crystal	symmetry	case	method	remark	result	experiment
CoSbS3	C2/m	sheet, 1 layer	rev-vdW-DF2	doubtful: the gap is so narrow that the bands may be inverted	hole effective mass (harmonic mean over directions) 0.766 mₑ	-
TiSi2	P3212	Sn substituting for Si, 1 in 18	GGA-PBEsol	-	substitution energy E_sub 1.29 eV	-
Ge4Sn4SeSTe6	I4mm	-	r²SCAN	-	hole effective mass (harmonic mean over directions) 0.098 mₑ	-
Ir3Co4	P-1	-	MACE-MPA-0 (machine-learned potential)	-	VRH shear modulus G 152.3 GPa; Young's modulus E in the Hill approximation 384.4 GPa; ν_VRH 0.262; longitudinal acoustic velocity (polycrystalline average) 5.561 km s⁻¹; transverse wave speed c_T in a polycrystalline solid 3.157 km s⁻¹; Debye temperature derived from elastic moduli 448.9 K	-
Mg2PdAl	P63/mmc	-	GGA-PBEsol	-	bulk modulus K 81 GPa	-
WRuCo2	P4/mmm	neutral antisite W on the Ru sublattice, 32-atom cell	HSE06	-	average DOS within approximately ±0.4 eV of the Fermi level 0.372 states/eV per atom	-
Ga8P5As3	P1	Sb substitutional on As (site 3 of 3), 1 in 6	r²SCAN	-	substitution energy E_sub 0.82 eV	-
BiAs3S6	P21/m	Te substitutional on S (site 1 of 6), 1 in 24	PET-OMat-S+D3(BJ) (machine-learned potential)	-	substitution energy E_sub 0.38 eV	-
MgV2O4	R3m	Au substitutional on Mg (4-fold site), 1 in 4	r²SCAN	-	average DOS within approximately ±0.4 eV of the Fermi level 0.353 states/eV per atom; spin polarization near E_F 99.99 %; net spin magnetic moment per cell 15 μB; highest spin magnetic moment among all atomic sites 1.671 μB	-
ZrRu2Sn	Fm-3m	In substitutional on Sn, 1 in 8	rev-vdW-DF2	-	substitution energy E_sub 0.11 eV	-
Co3Cu4	Imm2	-	r²SCAN+rVV10	-	average DOS within approximately ±0.2 eV of the Fermi level 0.646 states/eV per atom; spin polarization near E_F -59.47 %; highest spin magnetic moment among all atomic sites 1.944 μB	-
Bi2Te2Se	P21/m	(010) surface, 6.5 Å film	r²SCAN	doubtful: the cell's symmetry or starting geometry may have kept it from a lower structure	surface energy per unit area 0.28 J m⁻²	-
Sr2AgCu3P4	P-4m2	neutral Ag-on-P antisite (site 1 of 3), 30-atom cell	HSE06	-	average DOS within approximately ±0.4 eV of the Fermi level 0.249 states/eV per atom	-
Mn5Si3	P63/mcm	Ga substitutional on Si, 1 in 12	PBEsol+DMFT	-	maximum PM-phase persistent d-shell moment 2.826 μB; largest instantaneous d-electron local moment 3.175 μB	-
Ga2Al3As3Sb2	Imm2	-	GGA-PBEsol	-	E_form -0.24 eV atom⁻¹	-
Ba2Au4Ga3Sb	P-4m2	As substitutional on Sb, 1 in 4	r²SCAN	-	average DOS within approximately ±0.4 eV of the Fermi level 0.468 states/eV per atom	-
Nb4Pt5Ge5	C2	neutral Pt vacancy defect (7-fold site), 28-atom cell, from the pure elements	optB88-vdW	-	defect formation energy 2.50 eV	-
TiCr5Si2	P-4m2	-	MACE-MPA-0 (machine-learned potential)	-	VRH shear modulus G 121.8 GPa; Young's modulus E in the Hill approximation 308.3 GPa; ω_max(Γ) of the simulation cell 334.7 1/cm; ΔE_mix vs. Pm-3n Ti3Si and Pm-3n Cr3Si -21.43 meV/atom; ν_VRH 0.266; longitudinal acoustic velocity (polycrystalline average) 7.782 km s⁻¹	-
CuSO4	P-42c	(101) surface, 11.8 Å film	HSE06	doubtful: it includes the strain energy of another functional's geometry	surface energy per unit area 0.08 J m⁻²	-
CrTiZrN3	I4mm	(110) surface, 8.7 Å film	HSE06	-	theoretical E_gap 0.00 eV	-
Cs2MgBr3Cl	Immm	-	GGA-PBEsol	-	E_form -1.89 eV atom⁻¹	-
CsNaHgTe2	C2/m	neutral Hg vacancy defect, 30-atom cell, from the pure elements	GGA-PBEsol	doubtful: the cell, or its vacuum, may be too small for this result	defect formation energy 1.75 eV	-
KAgCdSe2	P-1	Bi substitutional on Se, 1 in 12	GGA-PBEsol	-	theoretical largest gap near E_F 0.761 eV; theoretical occupied-unoccupied gap 0.095 eV	-
Zr4Mo4CN7	Pm	neutral N vacancy defect (site 1 of 7), 32-atom cell, from the pure elements	SevenNet-l3i5 (machine-learned potential)	-	defect formation energy 2.39 eV	-
Mn2NiO8	P-3	two-dimensional crystal, 3 layers	r²SCAN+rVV10	-	mean distance to the closest neighbouring atom 1.628 angstrom; out-of-plane distance between the outermost atoms 20.11 angstrom; mean interlayer d-spacing 6.801 angstrom	-
YScO3(10-11) surface	R-3	9.1 Å film	HSE06	-	surface energy per unit area 1.74 J m⁻²	-
CuCrS2	R3m	-	GGA-PBEsol	-	highest spin magnetic moment among all atomic sites 2.660 μB	ordered moment 2.37 μB (for Cr, by neutron diffraction)
Ta3Al	-	(010)-oriented slab, about 10 Å thick (on the ordered crystal's own axes), with Ga for the outermost Al	r²SCAN	-	electron work function 4.45 eV	-
Ti2FeIr	P4/mmm	-	GGA-PBEsol	-	lattice constant a 2.982 angstrom; length of lattice vector c 6.109 angstrom	-
YbHgSn	P63mc	-	HSE06	doubtful	average DOS within approximately ±0.2 eV of the Fermi level 0.121 states/eV per atom	-
WPt5	R32	(10-10) surface, 4.2 Å film	GGA-PBEsol	-	electron work function 5.22 eV	-
SnSi10C	Pm	neutral C vacancy defect, 48-atom cell, from the pure elements	HSE06	doubtful: it includes the strain energy of another functional's geometry	defect formation energy -1.22 eV	-